{"formula": "BaAgSn", "sg": "P2_13", "case": "(001)-oriented surface, 7.3 Å thick", "xc": "r²SCAN", "theoretical band gap [eV]": 0.20}
{"formula": "Cu7Zn2", "case": "(10-10) film, roughly 12 Å in thickness, outermost Cu sites occupied by Au", "xc": "HSE", "theoretical band gap [eV]": 0.00}
{"formula": "Ca2PbBr6", "sg": "C2/m", "case": "sheet, 1-layer slab", "xc": "HSE06+D3", "theoretical band gap [eV]": 4.55}
{"formula": "BaAgAlGaSn", "sg": "C2", "xc": "r²SCAN", "theoretical band gap [eV]": 0.00}
{"formula": "Sn2PtS6", "sg": "R-3", "case": "sheet, 2-layer-thick film", "xc": "HSE06+D3", "theoretical band gap [eV]": 2.84}
{"formula": "Sr2FeAuO6", "sg": "R-3", "case": "(11-20)-oriented surface, 8.4 Å thick", "xc": "HSE", "remark": "not the ground state", "theoretical band gap [eV]": 0.00}
{"formula": "BaMgBiF", "sg": "P4/nmm", "case": "(100)-oriented surface, 7.0 Å thick", "xc": "r²SCAN", "theoretical band gap [eV]": 0.79, "measured": "bulk BaMgBiF (LaOAgS-type (1111) tetragonal, P4/nmm): band gap 0.9 eV (powder, diffuse reflectance)"}
{"formula": "MgTi4Rh5", "sg": "P4/mmm", "case": "(110)-oriented surface, 6.6 Å thick", "xc": "GGA-PBEsol", "theoretical band gap [eV]": 0.00}
{"formula": "ScTaCo2Bi2", "sg": "Pmn2_1", "xc": "r²SCAN", "theoretical band gap [eV]": 0.89}
{"formula": "PbClI", "sg": "P4/nmm", "case": "(100)-oriented surface, 7.1 Å thick", "xc": "HISS+SOC", "theoretical band gap [eV]": 2.64}
{"formula": "InGa2P2Sb", "sg": "Imm2", "case": "(100)-oriented surface, 8.1 Å thick", "xc": "HSE", "theoretical band gap [eV]": 1.40}
{"formula": "Fe2Al", "sg": "I4/mmm", "case": "(101) surface, 13.6 Å film", "xc": "HISS", "theoretical band gap [eV]": 0.00}
{"formula": "β-Ca3N2", "xc": "HSE", "theoretical band gap [eV]": 1.72, "measured": "Ca3N2 (α, anti-bixbyite, Ia-3): band gap 1.55 eV"}
{"formula": "Au5Cu3", "sg": "P4/mmm", "xc": "AM05", "theoretical band gap [eV]": 0.00}
{"formula": "MgCd4O5", "sg": "I4/m", "xc": "r2SCAN+D3(BJ)", "theoretical band gap [eV]": 0.54}
{"formula": "Eu5Pd2", "sg": "C2/c", "case": "(001)-oriented surface, 11.4 Å thick", "xc": "r²SCAN", "theoretical band gap [eV]": 0.00}
{"formula": "Sc2C3N6", "sg": "R32", "xc": "HSE", "theoretical band gap [eV]": 4.20}
{"formula": "ScBi2S4Cl", "sg": "C2/m", "case": "(010)-oriented surface, 5.9 Å thick", "xc": "GGA-PBEsol", "theoretical band gap [eV]": 0.70}
{"formula": "Mg2MnSe3", "sg": "Imm2", "case": "(100)-oriented surface, 6.3 Å thick", "xc": "HSE", "remark": "not the ground state", "theoretical band gap [eV]": 2.89}
{"formula": "Ni4SnGeS8", "sg": "F-43m", "xc": "HSE", "theoretical band gap [eV]": 0.00}
{"formula": "BiSb3Te6", "sg": "P21/m", "xc": "GGA-PBEsol", "theoretical band gap [eV]": 0.24, "measured": "BiSb3Te6 (alloy, R-3m): band gap 0.17 eV (FTIR absorption edge)"}
{"formula": "PdZrSb2", "sg": "P4/nmm", "case": "(100)-oriented surface, 4.2 Å thick", "xc": "r2SCAN+SOC", "theoretical band gap [eV]": 0.00}
{"formula": "AgIn4", "sg": "I4/m", "case": "(110)-oriented surface, 4.9 Å thick", "xc": "r²SCAN", "theoretical band gap [eV]": 0.00}
{"formula": "Pb2Sn2STe3", "sg": "C2/m", "xc": "PBE0", "theoretical band gap [eV]": 1.03}